- Ba3Lu2O6 (space group I4/mmm), (101) facet, film thickness 8.4 Å: hybrid DFT (HSE06) electron affinity (EA) 1.1 eV
- Ga3PAs2, thin film exposing the (010) face, thickness ≈ 10 Å, indexed as {10-10} in the underlying hexagonal cell, Sb substituted for the outermost As: DFT-PBEsol electron affinity (EA) 3.9 eV
- Al3PAs2 (space group Imm2), (010) facet, film thickness 11.9 Å: TPSS electron affinity (EA) 4.3 eV
- BiSbSe3 (space group Pmn21), atomically thin sheet, 3-layer: r2SCAN+D3(BJ) (remark: doubtful) electron affinity (EA) 4.1 eV
- ordered Hf0.75Ti0.25Se2, atomically thin sheet: HISS electron affinity (EA) 5.1 eV
- Mg2Cd3S4Se (space group R3m), (11-20) surface, 6.2 Å film: hybrid DFT (HSE06) electron affinity (EA) 3.4 eV
- MgCN2 (space group I-42d), (110) facet, film thickness 15.8 Å: DFT-PBEsol (remark: doubtful: the cells may differ in a second way, such as a distortion that only some of them made, so their differences needn't come from the stated change) electron affinity (EA) 2.3 eV
- Sn4PtS5Se5 (space group Cm), atomically thin sheet, 2-layer: rev-vdW-DF2 (remark: doubtful) electron affinity (EA) 5.4 eV
- Rb2RhCo2S4 (space group Fmmm), (110) facet, film thickness 9.8 Å: HISS electron affinity (EA) 2.8 eV
- Cd3S2Te (space group Fdd2), (010) facet, film thickness 12.8 Å: r2SCAN-L electron affinity (EA) 4.2 eV
- ordered MoS0.5Se1.5 (space group Pmc21), atomically thin sheet, 1-layer: TASK (remark: doubtful) electron affinity (EA) 3.9 eV
- In2AlNP2 (space group Imm2), (010) facet, film thickness 9.8 Å: HSEsol electron affinity (EA) 4.2 eV
- SrLaAgSe3 (space group P21/m), (010) facet, film thickness 8.5 Å: hybrid DFT (HSE06) electron affinity (EA) 2.9 eV
- ordered Hg0.75Zn0.25Te (space group R3m), (11-20) facet, film thickness 4.5 Å: HISS electron affinity (EA) 3.4 eV
- GeTe2 (space group I-42d), (110) facet, film thickness 10.3 Å: DFT (LDA) electron affinity (EA) 4.9 eV
- BaAgSbSe3 (space group P21/m), (010) facet, film thickness 4.2 Å: DFT (r2SCAN) electron affinity (EA) 2.8 eV
- MnFe2F8 (space group I-42m), (101) facet, film thickness 8.7 Å: LDA+U (remark: not the ground state) electron affinity (EA) 7.3 eV
- MnGa2O4 (space group C2/m), (010) facet, film thickness 6.0 Å: hybrid DFT (HSE06) (remark: not the ground state) electron affinity (EA) 3.2 eV
- SiP (space group R3m), atomically thin sheet, 4-layer: rVV10 (remark: doubtful) electron affinity (EA) 4.6 eV
- corundum-type In2O3 (space group R-3c), (11-20) facet, film thickness 5.5 Å: hybrid DFT (HSE06) electron affinity (EA) 5.2 eV [experiment: In2O3 (Ia-3): electron affinity 4.45 eV]
- K3NbSe2Te2 (space group Fmm2), (110) facet, film thickness 20.2 Å: r2SCAN+D3(BJ) electron affinity (EA) 3.8 eV
- GeS (space group P63mc), atomically thin sheet, 1-layer: DFT (LDA) (remark: doubtful) electron affinity (EA) 4.1 eV [experiment: GeS (Pnma): electron affinity 4.11 eV (photoemission ionisation energy minus band gap)]
- Ca2LaTaO6 (space group C2/m), (010) facet, film thickness 8.8 Å: DFT-PBEsol (remark: doubtful: the cells may differ in a second way, such as a distortion that only some of them made, so their differences needn't come from the stated change) electron affinity (EA) 3.6 eV
- HgGa2Se2 (space group C2/m), (010) surface, 9.3 Å film: DFT (LDA) electron affinity (EA) 4.5 eV